DFT results

SnGeSi2O8 in C2 (-1.2% biaxial strain in the (100) plane) was studied in DFT-LDA, where its volume equals 12.6 Å³ per atom. Within PET-OMat-S (machine-learned potential), Zr$_2$Nb$_2$CrC$_5$ in #166 is found to have a volume of 11.5 Å³ per atom. Ta$_3$NbC$_4$ in #123 was studied in MACE-MPA-0 (machine-learned potential), where its volume equals 11.2 Å³ per atom. In$_2$GaAlSe$_6$ in #146 was studied in DFT (PBE), where its volume equals 24.8 Å³ per atom. Within PBE+D3(BJ), Ga$_3$AlSb$_4$ in #156 is found to have a volume of 28.8 Å³ per atom. Within PET-OMat-S (machine-learned potential), Ga$_3$AlN$_4$ in #6 ((001) in-plane biaxial strain of +2%) is found to have a volume of 11.8 Å³ per atom. Experiment gives unstrained Li2SO4 (P21/c) a volume of 11.70 Å³/atom (diffraction). beta-Li$_2$SO$_4$ in #14 (uniaxial strain ∥ [010]: -2.25%) was studied in MACE-MPA-0 (machine-learned potential), where its volume equals 12.3 Å³ per atom. CdMn2ZnTe4 in Cm (-2% biaxial strain in the (001) plane) was studied in DFT (PBEsol), where its volume equals 30.2 Å³ per atom. Within MACE-MPA-0 (machine-learned potential), TlAlH$_4$ in #119 is found to have a volume of 15.0 Å³ per atom. Si3P4 in P63/m (at 3 GPa) was studied in PET-OMat-S (machine-learned potential), where its volume equals 21.0 Å³ per atom. Cd$_3$ZnSeTe$_3$ in #160 (at a pressure of 1 GPa) was studied in DFT (PBEsol), where its volume equals 30.5 Å³ per atom. IrRhCu6 in P-6m2 was studied in PET-OMAD-S (machine-learned potential), where its volume equals 12.0 Å³ per atom. BiIn$_3$O$_6$ in #146 ((11$\bar{2}$0) in-plane biaxial strain of -1.2%) was studied in MACE-MPA-0 (machine-learned potential), where its volume equals 13.9 Å³ per atom. Ta$_3$V$_3$GaGe in #146 ((10$\bar{1}$0) in-plane biaxial strain of -1.5%) was studied in PET-MAD-S 1.6 (machine-learned potential), where its volume equals 15.1 Å³ per atom. TiMo in #65 was studied in DFT (PBE), where its volume equals 16.0 Å³ per atom. Li$_2$TaNbSe$_6$ in #83 was studied in PET-OMat-S (machine-learned potential), where its volume equals 23.5 Å³ per atom. Mg$_6$LaCu in #38 (at a pressure of 1.5 GPa) was studied in SevenNet-0 (machine-learned potential), where its volume equals 22.9 Å³ per atom. Within DFT (PBEsol), HfZr2NbO8 in R-3m is found to have a volume of 10.6 Å³ per atom. Si5C4Ge in R3m was studied in DFT (PBEsol), where its volume equals 12.0 Å³ per atom. Within MACE-MPA-0 (machine-learned potential), InGa$_2$AlS$_6$ in #146 is found to have a volume of 19.4 Å³ per atom. Sc$_3$GaN$_4$ in #166 was studied in DFT (PBE), where its volume equals 11.1 Å³ per atom. Experiment gives GeHfO4 (I41/a) a volume of 10.34 Å³/atom (diffraction). Within PET-MAD-S 1.6 (machine-learned potential), GeHfO$_4$ in #186 is found to have a volume of 25.1 Å³ per atom. Within DFT-LDA, HfZrTa$_2$Si$_4$ in #6 is found to have a volume of 15.6 Å³ per atom. Measurements on K2SiF6 (Fm-3m) find a volume of 14.99 Å³/atom (diffraction). Within DFT (PBEsol), cubic K$_2$SiF$_6$ is found to have a volume of 14.6 Å³ per atom. SrCaW$_2$O$_8$ in #82 (at a pressure of 15 GPa) was studied in DFT (PBE), where its volume equals 12.3 Å³ per atom. Within r2SCAN meta-GGA, Ta5W2C7 in R-3m (+2.25% biaxial strain in the (0001) plane) is found to have a volume of 11.2 Å³ per atom. PSbO4 in Cmmm was studied in SevenNet-0 (machine-learned potential), where its volume equals 11.1 Å³ per atom. Within r2SCAN meta-GGA, Mg$_2$ScNbO$_6$ in #123 is found to have a volume of 12.5 Å³ per atom. As measured, unstrained AlAs (F-43m) has a volume of 22.67 Å³/atom (diffraction). Within r2SCAN meta-GGA, AlAs ((110) in-plane biaxial strain of -1.6%) is found to have a volume of 22.4 Å³ per atom. Within DFT (PBEsol), TaTiSi$_4$ in #22 is found to have a volume of 14.1 Å³ per atom. In the lab, YB2 (P6/mmm) shows a volume of 11.98 Å³/atom (diffraction). Within r2SCAN meta-GGA, AlB2-type YB$_2$ in #191 is found to have a volume of 12.1 Å³ per atom. AlScSi$_2$O$_7$ in #5 was studied in MACE-MPA-0 (machine-learned potential), where its volume equals 10.8 Å³ per atom.